Computed values

Within r2SCAN, DyPdSb [P6_3mc] is found to have a volume of 22.4 Å³ per atom.
CsBa2La11Cu20Au4 [R-3m] was studied in PBEsol, where its volume equals 23.3 Å³ per atom.
Within r2SCAN+rVV10, B5AsP4 [I-4] is found to have a volume of 12.0 Å³ per atom.
CdIn2SiN4 [Pmn2_1] was studied in r2SCAN, where its volume equals 13.6 Å³ per atom.
Within r2SCAN, Ca3PN [Pnma] is found to have a volume of 20.8 Å³ per atom. Measurements on Ca3PN (Pm-3m) find a volume of 21.16 Å³/atom (diffraction).
Within r2SCAN+rVV10, Hg2AlBr2Cl3 [P2_1] is found to have a volume of 29.0 Å³ per atom.
1:2 ordered perovskite barium zinc tantalum oxide was studied in r2SCAN, where its volume equals 13.7 Å³ per atom.
Within r2SCAN, NiCuSb2 [Pnnm] is found to have a volume of 18.2 Å³ per atom. Experiment gives NiCuSb2 (P-3m1) a volume of 18.26 Å³/atom (diffraction).
Within r2SCAN, Sr27O26Te [Fm-3m] is found to have a volume of 17.9 Å³ per atom.
Within r2SCAN+U, Cu3VO4 (copper(I) orthovanadate) [Pnma] is found to have a volume of 11.6 Å³ per atom.
Within r2SCAN, Ca3WO6 [P21/c] is found to have a volume of 12.8 Å³ per atom. Experimentally, Ca3WO6 (P21/c) has a volume of 12.91 Å³/atom (diffraction).
Within HSE06, YGaO3 [Pna21] (no spin) is found to have a volume of 13.4 Å³ per atom.
Within r2SCAN+rVV10, Ni7Ga16TeS32 [C2/m] is found to have a volume of 19.9 Å³ per atom.
Within r2SCAN+rVV10, Cu3AsTe4 [I-42m] is found to have a volume of 26.1 Å³ per atom.
Fe4CoSb4 [I4/m] was studied in r2SCAN, where its volume equals 18.9 Å³ per atom.
Within r2SCAN, Sm18Si4As17 [P-3m1] is found to have a volume of 25.4 Å³ per atom.
Lu2Sc6N7 [Fm-3m] was studied in r2SCAN, where its volume equals 12.8 Å³ per atom.
Within r2SCAN, Ca8Y2Ni16GeSi3 [P21/c] is found to have a volume of 15.5 Å³ per atom.
Within r2SCAN, ZnSn3O7 [P63] is found to have a volume of 11.9 Å³ per atom.
Within HSE06+D3, Cs8Li5Cu3Te8 [P-4m2] is found to have a volume of 30.7 Å³ per atom.
BaPdPt2 [R-3m] was studied in r2SCAN, where its volume equals 20.3 Å³ per atom.
NdAsSe [P2_1/m] was studied in r2SCAN+rVV10, where its volume equals 24.1 Å³ per atom.
Within r2SCAN, Rb2Ir2PtGe3 [Cmcm] is found to have a volume of 24.3 Å³ per atom.
Within LDA, LiRhAl2 [Fm-3m] is found to have a volume of 13.0 Å³ per atom. Experiment gives LiRhAl2 (Fm-3m) a volume of 13.35 Å³/atom (diffraction).